Simulation summary

YGaN2 in P-4m2
functional: LDA
hole effective mass (harmonic mean over directions): 1.360 m_0

HfSiC2 in R3m
functional: rev-vdW-DF2
remark: doubtful
hole effective mass (harmonic mean over directions): 1.286 m_0

SrCa3Zn2N4 in Amm2
functional: optB88-vdW
hole effective mass (harmonic mean over directions): 0.787 m_0

3C-SiC in F-43m, under uniaxial strain of +2% in the [110] direction
functional: WC
hole effective mass (harmonic mean over directions): 0.492 m_0
expt.: unstrained SiC (3C, F-43m): hole mass = 0.45 m_e

RbYS2 in R-3m
functional: GGA-PBEsol
hole effective mass (harmonic mean over directions): 0.540 m_0
isotropic shear modulus μ (Hill approximation): 28.84 GPa
VRH Young's modulus: 71.71 GPa
single-crystal elastic constant C11: 90.31 GPa
single-crystal elastic constant C12: 24.88 GPa

α-Li2O
functional: GGA-PBE
hole effective mass (harmonic mean over directions): 1.339 m_0

zinc-blende BP, +1.2% equibiaxial strain in (001)
functional: WC
hole effective mass (harmonic mean over directions): 0.272 m_0

B1 NaBr
functional: WC
hole effective mass (harmonic mean over directions): 0.965 m_0

β-cristobalite SiO2 in I-42d, under uniaxial strain of -1% in the [001] direction
functional: GGA-PBE
hole effective mass (harmonic mean over directions): 3.240 m_0

InAl2BN4 in P-42m, +1% uniaxial strain along [001]
functional: GGA-PBEsol
hole effective mass (harmonic mean over directions): 0.528 m_0
isotropic shear modulus μ (Hill approximation): 116.8 GPa
VRH Young's modulus: 294.9 GPa
single-crystal elastic constant C11: 311.0 GPa
single-crystal elastic constant C12: 166.1 GPa

MgO in Fm-3m
functional: revPBE+D3(BJ)
hole effective mass (harmonic mean over directions): 0.861 m_0

Na2Te in Fm-3m
functional: GGA-PBEsol
hole effective mass (harmonic mean over directions): 0.618 m_0
isotropic shear modulus μ (Hill approximation): 11.32 GPa
VRH Young's modulus: 28.59 GPa
single-crystal elastic constant C11: 34.20 GPa
single-crystal elastic constant C12: 13.09 GPa

HfNiGe in F-43m
functional: WC
hole effective mass (harmonic mean over directions): 0.532 m_0
isotropic shear modulus μ (Hill approximation): 88.83 GPa
VRH Young's modulus: 224.5 GPa
single-crystal elastic constant C11: 271.5 GPa
single-crystal elastic constant C12: 101.8 GPa

NaCl-type BaS, -0.5% equibiaxial strain in (001)
functional: PBE+D3(BJ)+SOC
hole effective mass (harmonic mean over directions): 0.560 m_0

InAlN2 in R3m, -1.6% equibiaxial strain in (0001)
functional: r²SCAN
hole effective mass (harmonic mean over directions): 0.434 m_0
E_strained − E_unstrained: 7.798 meV/atom
mean biaxial stress (tension positive): -5.954 GPa

zinc-blende GaP in F-43m, +0.8% biaxial strain in the (001) plane
functional: GGA-PBE
hole effective mass (harmonic mean over directions): 0.189 m_0
E_strained − E_unstrained: 1.098 meV/atom
mean biaxial stress (tension positive): 1.040 GPa
expt.: unstrained GaP (F-43m): hole mass = 0.5 m_e (298 K)

GaAlN2 in R3m, at a pressure of 4.5 GPa
functional: GGA-PBEsol
hole effective mass (harmonic mean over directions): 0.523 m_0

NaNCO in R3m, +0.75% equibiaxial strain in (0001)
functional: mBJ
hole effective mass (harmonic mean over directions): 3.140 m_0

rock-salt SrS in Fm-3m, -0.75% biaxial strain in the (001) plane
functional: GGA-PBEsol
hole effective mass (harmonic mean over directions): 0.497 m_0
isotropic shear modulus μ (Hill approximation): 35.51 GPa
VRH Young's modulus: 88.02 GPa
E_strained − E_unstrained: 1.361 meV/atom
mean biaxial stress (tension positive): -1.071 GPa

BN in F-43m, +1% biaxial strain in the (001) plane
functional: GLLB-SC
hole effective mass (harmonic mean over directions): 0.413 m_0

rock-salt BaTe in Fm-3m, -2% equibiaxial strain in (001)
functional: r²SCAN
hole effective mass (harmonic mean over directions): 0.416 m_0
E_strained − E_unstrained: 9.791 meV/atom
mean biaxial stress (tension positive): -1.829 GPa

wurtzite ZnS, ε = -3% along [0001], all other strain components zero
functional: GGA-PBE
hole effective mass (harmonic mean over directions): 0.419 m_0
E_strained − E_unstrained: 8.738 meV/atom
σ (uniaxial, tension positive): -4.306 GPa
expt.: unstrained ZnS (P63mc): hole mass = 0.49 m_e (in the basal plane, top)

rock-salt ZnO in Fm-3m
functional: GGA-PBEsol
hole effective mass (harmonic mean over directions): 0.756 m_0
isotropic shear modulus μ (Hill approximation): 69.26 GPa
VRH Young's modulus: 185.0 GPa
single-crystal elastic constant C11: 257.5 GPa
single-crystal elastic constant C12: 151.9 GPa
expt.: ZnO (P63mc): Young's modulus = 123 GPa (298 K, isotropic average from single-crystal elastic constants); ZnO (wurtzite, P63mc): hole mass = 0.59 m_e; ZnO (zincite, P63mc): shear modulus = 44.2 GPa (polycrystal, 298 K, 99% dense, ultrasonic interferometry)

ScGaAlN3 in P3m1
functional: GGA-PBEsol
hole effective mass (harmonic mean over directions): 0.678 m_0
isotropic shear modulus μ (Hill approximation): 142.5 GPa
VRH Young's modulus: 354.7 GPa
single-crystal elastic constant C11: 469.2 GPa
single-crystal elastic constant C12: 131.7 GPa

CuAu-ordered GaAlAs2 in P-4m2, +1.6% uniaxial strain along [001]
functional: GGA-PBE
hole effective mass (harmonic mean over directions): 0.149 m_0

zinc-blende AlP in F-43m, ε = +2.4% along [001], all other strain components zero
functional: r2SCAN+D4
hole effective mass (harmonic mean over directions): 0.363 m_0
E_strained − E_unstrained: 5.007 meV/atom
σ (uniaxial, tension positive): 3.295 GPa

elpasolite Cs2NaYF6 in Fm-3m
functional: GGA-PBEsol
remark: doubtful
hole effective mass (harmonic mean over directions): 8.719 m_0

AlScIn2N4 in I-4m2
functional: r²SCAN
hole effective mass (harmonic mean over directions): 0.839 m_0

LiYTe2 in R-3m
functional: WC
hole effective mass (harmonic mean over directions): 0.455 m_0

ZnTe in F-43m
functional: revPBE
hole effective mass (harmonic mean over directions): 0.201 m_0
expt.: hole mass = 0.6 m_e (300 K)

wurtzite GeC
functional: GGA-PBEsol
hole effective mass (harmonic mean over directions): 0.463 m_0

C in Fd-3m, under uniaxial strain of +0.8% in the [001] direction
functional: GLLB-SC
hole effective mass (harmonic mean over directions): 0.338 m_0
expt.: unstrained C (diamond, Fd-3m): hole mass = 0.75 m_e (300 K, density-of-states)